Simulation summary

According to r2SCAN+rVV10, rhombohedral Y2GeI2 in R-3m has a cell volume per atom of 32.4 Å³/atom.
At the vdW-DF-cx level, trigonal Be4TeSe3 in P3m1 shows a calculated energy band gap of 2.09 eV.
At the VASP (PBEsol) level, ZnSe grown in a hydrogen ambient (10^0 bar, 800 °C, anion share 0) with N at a doping level of 10^18 cm⁻³ and given a post-growth anneal at 800 °C shows a log10 of the hole concentration in cm⁻³ of 17.76, a thermal ionisation energy of the acceptor of 0.0820 eV and a chemical-potential supersaturation of -0.280 eV.
According to r2SCAN, hexagonal GdCu5 has a net spin moment of 1.24 μB/atom.
According to VASP (PBEsol), 10^19.6 cm⁻³ Nb-doped WSe2 from growth at 1100 °C and anion share 0.3 has a log10 of the hole concentration in cm⁻³ of 19.60, a thermal ionisation energy of the acceptor of 0.0789 eV, a log₁₀ of the solute saturation concentration in cm⁻³ of 21.23 and a chemical-potential supersaturation of -0.926 eV.
According to PBE, tetragonal Hf2Re in I4/mmm has a crystallographic density Dx of 15.51 g cm⁻³, an E_coh per atom of 7.06 eV atom⁻¹ and a N(EF) of 1.26 per eV per atom.
According to r2SCAN, Cu2SiSe3 in Cc has a net spin moment of 0.00 μB/atom.
According to r2SCAN+rVV10, beta-FeSe in P4/nmm has a net spin moment of 0.00 μB/atom.
At the r2SCAN level, CuAlHfSe4 in I-4 shows a net spin moment of 0.00 μB/atom.
At the r2SCAN level, tetragonal Pt3Ge in I4/mcm shows a ΔHf of -0.31 eV atom⁻¹.
According to VASP (PBEsol with hybrid band edges), 10^18.6 cm⁻³ Na-doped SnS from growth at 400 °C and anion share 1 has a log10 of the hole concentration in cm⁻³ of 18.95, a thermal ionisation energy of the acceptor of 0.00140 eV, a log₁₀ of the solute saturation concentration in cm⁻³ of 20.00 and a chemical-potential supersaturation of -0.362 eV.
According to r2SCAN+rVV10, the (001) surface of Ca3La8N9H2 in C2/m (another cut) has a WF of 2.31 eV.
At the r2SCAN level, the (105) surface of AcTlSi in Imma shows a WF of 3.59 eV.
According to r2SCAN+rVV10, rhombohedral Lu3O3SCl in R-3m (gap: HSE06, wavelength: 589, thickness: 500) has a calculated Kane energy at the minimum direct band gap of 0.00 eV.
At the PBEsol level, cubic Y2Ni2O7 in Fd-3m shows a crystallographic density Dx of 5.79 g cm⁻³.
According to r2SCAN+rVV10, tetragonal CsRuRhP2 in I-4m2 has a cell volume per atom of 22.1 Å³/atom.
At the VASP (HSE06 single points, Freysoldt) level, a gate stack of 5 nm HfO2 on 3.8 nm SiO2 with isolated Nb dopants in the HfO2 shows a binding energy (BE) of 0.000 eV, a memory window of 2.65 V, a log10 retention time (s) of 11 and a base-10 logarithm of the erase time t_erase in s of -0.816.
According to r2SCAN, orthorhombic MgIr3 in Imm2 has a crystallographic density Dx of 17.34 g cm⁻³, a formation energy ΔEcp relative to the most competing phases of -24 meV atom⁻¹, an E_coh per atom of 6.05 eV atom⁻¹ and a N(EF) of 0.43 per eV per atom.
According to our DFT code (r2SCAN), CuGaO2, doped with 10^20.5 cm⁻³ Mg, grown at 350 °C with anion share 0.5 and copper share 1 (remark: an upper limit) has a base-10 logarithm of the compensating charge per cubic centimeter of 12.
At the the study of a defect (r2SCAN+rVV10, against HSE06's band edges) level, hydrogen at an interstitial site in tetragonal Ba2Se2S in I41md shows a defect formation energy for a midgap Fermi level, minimized over the allowed atomic chemical potentials of 0.45 eV.
According to r2SCAN, hexagonal LaTeF in P-6m2 has a ΔHf of -3.07 eV atom⁻¹.
At the r2SCAN level, tetragonal TbOs2Si2 in I4/mmm shows a cell volume per atom of 16.7 Å³/atom. Experimentally, TbOs2Si2 (I4/mmm) has a volume of 16.62 Å³/atom (diffraction).
At the r2SCAN+rVV10 level, tetragonal NbO(PO4) shows a crystallographic density Dx of 4.11 g cm⁻³, a formation energy ΔEcp relative to the most competing phases of -51 meV atom⁻¹ and an E_coh per atom of 6.24 eV atom⁻¹.
At the r2SCAN+rVV10 level, tetragonal NbSiAs in P4/nmm shows a cell volume per atom of 16.1 Å³/atom. Experiment gives NbSiAs (P4/nmm) a volume of 16.04 Å³/atom (diffraction).
According to r2SCAN, hexagonal LaPt3Zn2 in P6/mmm has a net spin moment of 0.00 μB/atom.
At the VASP (PBEsol) level, cubic GaN, doped with 10^16 cm⁻³ Mg, grown at 850 °C with anion share 1 shows a thermal ionisation energy of the acceptor of 0.127 eV.
According to our DFT code (r2SCAN), Si:Ga ([Ga] = 10^19 cm⁻³) grown at 1000 °C has a log10 of the hole concentration in cm⁻³ of 19.00, a thermal ionisation energy of the acceptor of 0.0398 eV, a log₁₀ of the solute saturation concentration in cm⁻³ of 20.25 and a chemical-potential supersaturation of -0.479 eV.
At the r2SCAN level, Nd2MgTiO6 in P21/c shows a ΔHf of -3.52 eV atom⁻¹.
According to r2SCAN, MgPtF6 in R-3 has a cell volume per atom of 12.3 Å³/atom.
According to r2SCAN, the (10-10) facet of trigonal TcPt3B in P3m1 has a surface energy per unit area of 1.89 J/m2.
According to r2SCAN, monoclinic CuTa3O8 in C2/c has a calculated energy band gap of 0.90 eV.
According to r2SCAN+rVV10, the (100) facet of D8m Mo5Si3 has a surface energy per unit area of 2.87 J/m2.